Formula  Space group  System  experimental value  Theory  Remark  Magnetic moment per atom [μB/atom]
Sr2RuBiO6  Fm-3m  -  -  AM05  not the ground state  0.30
MnBr$_{2}$ (manganese(II) bromide)  C2/m, monoclinic  -  -  vdW-DF-C09  -  0.00
intermetallic Fe$_{8}$Co$_{7}$Ni  P4/mmm, tetragonal  under biaxial strain of -2% in the (001) plane  -  PBE  -  2.21
MnRhAs  P-62m  -  -  r²SCAN  -  1.28
CrC  P-6m2  on the lattice of WC  -  LDA  -  0.00
intermetallic Mn$_{3}$Co$_{3}$Sn$_{2}$  P-4m2, tetragonal  under biaxial strain of -1.6% in the (001) plane  -  PBEsol  -  1.48
TiMn2  P63/mmc  -  -  PBE  doubtful  0.26
intermetallic Pd$_{3}$Ni$_{5}$  Pm, monoclinic  -  -  LDA  -  0.53
ScCoH$_{2}$ (scandium cobalt hydride)  Pmmm, orthorhombic  -  -  PBE  -  0.10
TaV$_{2}$MoO$_{6}$ (tantalum vanadium molybdenum oxide)  R3, rhombohedral  +1% [0001] uniaxial strain, lateral dimensions fixed  -  PBE  -  0.31
KCoO2  I-4  -  -  PBE  -  0.00
HgMnF$_{3}$ (mercury manganese fluoride)  Cmcm, orthorhombic  -  -  r²SCAN  -  0.87
CrF$_{3}$ (chromium(III) fluoride)  R-3c, rhombohedral  (0001)-plane biaxial strain: +3.6%, cell clamped out of plane  -  PBE  -  0.75
V$_{3}$O$_{4}$ (vanadium oxide)  Fd-3m, cubic  -  -  LDA  not the ground state  0.24
ScFe6Ge6  P6/mmm  spins alternating (0001) planes  -  r²SCAN  -  0.00
V$_{2}$STe$_{2}$  P-6m2, hexagonal  alternating spin-up and spin-down (11-20) planes  -  HSE06  -  0.00
Fe2Co2Ni  R3m  -  -  PBEsol  -  1.75
WVS2Se2  P-6m2  lattice fixed to that of WMoS2Se2  -  PBE+D3(BJ)  -  0.14
intermetallic MoCo$_{2}$Al  Fm-3m, cubic  -  -  PBEsol  -  0.56
VTe2  -  sheet, on the lattice of CrTe2  -  PBEsol  -  0.00
MnSi (manganese monosilicide)  F-43m, cubic  -  MnSi (phase not stated): saturation moment per atom 0.2 μB (spontaneous moment from magnetization)  PBEsol  -  1.28
Fe2CoNi  P4/mmm  -  -  rev-vdW-DF2  -  1.76
Zr$_{3}$V$_{2}$N$_{5}$ (zirconium vanadium nitride)  Immm, orthorhombic  -  -  PBEsol  -  0.25
CaNi2O4  I41/a  -  -  r²SCAN  -  0.28
hcp nickel  P6$_{3}$/mmc, hexagonal  -  Ni (Fm-3m): saturation moment per atom 0.6 μB (bulk)  PBEsol  -  0.64
CoCu3  Cmme  -  -  PBEsol  -  0.42
Zr$_{3}$VO$_{8}$ (zirconium vanadium oxide)  Pm-3m, cubic  under 8 GPa  -  r²SCAN  -  0.08
CaCu5-type LaCo5  P6/mmm  +2% biaxial strain in the (0001) plane  unstrained LaCo5 (CaCu5 type, P6/mmm): saturation moment per atom 1.18 μB (4.2 K)  PBEsol  -  1.20
alpha-iron  -  -  saturation moment per atom 2.22 μB (magnetization)  optB88-vdW  -  2.14
intermetallic Fe$_{5}$Pt$_{2}$Ni$_{4}$Ag  Pmm2, orthorhombic  [010], [001] shear strain component = +1.5%  -  TPSS  -  1.41
Co$_{2}$Ge (dicobalt germanide)  Pnma, orthorhombic  -  -  revPBE  -  0.44
intermetallic PdMn  P4/mmm, tetragonal  -  -  PBE  -  0.00